First-principles data

Task: estimate the PET-OMat-S (machine-learned potential) result for MnFe2CoNi8 (Pmm2) (+1.6% biaxial strain in the (010) plane).
Answer: V/N 11.2 Å³ per atom

Q: What does GGA-PBEsol give for Ga2CdSiO6 (P-6m2)?
A: The density ρ is 5.365 g/cm³, the mean nearest-neighbour distance is 1.873 angstrom, the lattice constant a is 3.290 angstrom, the c is 12.41 angstrom and the ⟨d⟩ from the Ga site to its 6 NNs is 2.130 angstrom.

Task: estimate the PET-OMAD-S (machine-learned potential) result for the hafnium tungsten titanium oxide HfW2TiO8 (Cmm2).
Answer: bulk modulus K 241 GPa

Q: What does SevenNet-0 (machine-learned potential) give for NiAl2 intermetallic (P-3m1) (ε_biax = +1% in the (0001) plane) (remark: without LO-TO splitting)?
A: The top zone-centre optical mode is 403 1/cm.

Task: estimate the RPBE result for 3C-carborundum (F-43m).
Answer: V/N 10.5 Å³ per atom
When it is measured, the volume is 10.35 Å³/atom (diffraction).

Q: What does MS2 give for sphalerite-type cadmium(II) telluride?
A: The calculated minimum direct energy gap is 0.881 eV.
In experiments on CdTe (F-43m), the band gap is 1.45 eV (298 K).

Task: estimate the r2SCAN+rVV10 result for ZrWS2Te2 (P-6m2).
Answer: softest optical mode frequency at q = 0 (negative if unstable) 21.78 1/cm

Q: What does SevenNet-0 (machine-learned potential) give for LiBaBi (P-62m) (+2% uniaxial strain along [0001], other dimensions held) (remark: without LO-TO splitting)?
A: The top zone-centre optical mode is 191 1/cm.

Q: What does GGA-PBEsol give for Ti4TaC5 (I4/mmm)?
A: The ΔE_f is -0.91 eV atom⁻¹.

Q: What does GGA-PBEsol give for Zr3MoN4 (Cmmm) (-0.75% uniaxial strain along [010])?
A: The lattice constant a is 6.303 angstrom, the lattice constant b is 8.906 angstrom, the c is 3.197 angstrom, the density ρ is 7.877 g/cm³, the mean nearest-neighbour distance is 2.222 angstrom and the minimum first-shell distance around N is 2.210 angstrom.

Q: What does GGA-PBE give for Al3P2As (P3m1)?
A: The static dielectric constant ε_0 is 10.8.

Task: estimate the GGA-PBEsol result for the zirconium niobium oxide ZrNbO4 (P21/m) (pressurized to 6 GPa).
Answer: calculated band-gap energy 0.00 eV